Calculated properties

tetragonal BaFeP [P4/nmm, #129] was studied in PBEsol, where its volume equals 23.7 Å³/atom.
Within rVV10, plumboselite (Pb3SeO5) is found to have a volume of 18.8 Å³/atom. Experimentally, Pb3SeO5 (Cmc21) has a volume of 18.11 Å³/atom (diffraction).
Within PBEsol, La9CoNi2Bi3 [P-3m1] is found to have a volume of 29.8 Å³/atom.
triclinic Sn5GeSi2C4 [P1, #1] was studied in MACE-MPA-0 (machine-learned potential), where its volume equals 19.0 Å³/atom.
Within r2SCAN+D3(BJ), tetragonal CuGeP2 [I-42d, #122] is found to have a volume of 18.3 Å³/atom.
tetragonal V2RuSi2 [P4/mbm, #127] was studied in PET-OMat-S (machine-learned potential), where its volume equals 13.3 Å³/atom.
Within PBEsol, tetragonal LaYAgAl [P4mm, #99] is found to have a volume of 24.6 Å³/atom.
monoclinic AuSb2S2 [P21/m, #11] was studied in rVV10, where its volume equals 24.7 Å³/atom.
Within PET-OMAD-S (machine-learned potential), orthorhombic LaIrZn [Pnma, #62] is found to have a volume of 20.1 Å³/atom.
Within r2SCAN, NbNiGe [Pnma] is found to have a volume of 14.1 Å³/atom.
Within PBEsol+D3, tetragonal K2TeBr4 [I4/mmm, #139] is found to have a volume of 34.4 Å³/atom.
V5Si [Cmmm] was studied in PET-OMat-S (machine-learned potential), where its volume equals 13.2 Å³/atom.